DFT results

Compound	Space group	System	Functional	Remark	Result	lab value
monoclinic ordered Hf0.5Ti0.5Te2	P2/m	external pressure of 6 GPa	HSE06+D3(BJ)	without LO-TO splitting	highest zone-center phonon 307 cm⁻¹	-
tetragonal AlGe2Sb	I-42d	-	PBEsol	-	bulk modulus 57 GPa	-
Ca2AsF	Pmmn	-	PBEsol	-	electron effective mass 0.27 electron masses	-
NbZrTa2N4	Pmm2	on the lattice of HfZrTa2N4	PBEsol	-	density of states within about 0.2 eV of the Fermi level 0.327 states/eV per atom	-
Ga2S3	I41md	-	GAM	doubtful: it includes the strain energy of another functional's geometry	formation energy -0.61 eV per atom	Ga2S3 (Cc): formation enthalpy -516 kJ/mol (298 K, thermochemical tables)
orthorhombic ordered AlP0.8As0.2	Imm2	-	r²SCAN	-	hole mass (harmonic mean over directions) 0.449 m_e	-
tetragonal MgZnCuInS4	I-4	-	LDA	doubtful	static dielectric constant 9.6	-
tetragonal Ta2Si	I4/mcm	-	r²SCAN	-	bulk modulus 229 GPa	-
rhombohedral HfSn2Se6	R-3	-	r2SCAN+D3(BJ)	-	volume 26.4 Å³ per atom	-
trigonal Al3AsSb2	P3m1	-	PET-OMAD-S (machine-learned potential)	-	bulk modulus 54 GPa	-
orthorhombic TaW5	Cmmm	under uniaxial strain of -3.6% in the [001] direction, other dimensions fixed	r2SCAN+D3(BJ)	-	calculated band gap 0.00 eV	-
tetragonal TaTiNb4Si4	P4/m	+0.5% (001) biaxial strain	PBEsol	without LO-TO splitting	highest zone-center phonon 475 cm⁻¹	-
W4SiC2P	P-6m2	on the lattice of Nb4SiC2P	r²SCAN	-	mean distance to the nearest neighbour 2.301 Å; mean distance from the W site to its 3 nearest neighbours 2.181 Å	-
monoclinic KHS	P21/m	+2.4% (001) biaxial strain	HSE06+BSE	-	binding energy of the lowest direct exciton 0.813 eV; energy of the lowest bright exciton 3.457 eV; refractive index at 589 nm with excitons 1.944	-
trigonal SrPbCu2Sb2	P-3m1	-	PBEsol	-	calculated band gap 0.00 eV	-
rhombohedral CoIr3Sb4Te4	R3	-	ωB97X	-	calculated band gap 5.12 eV	-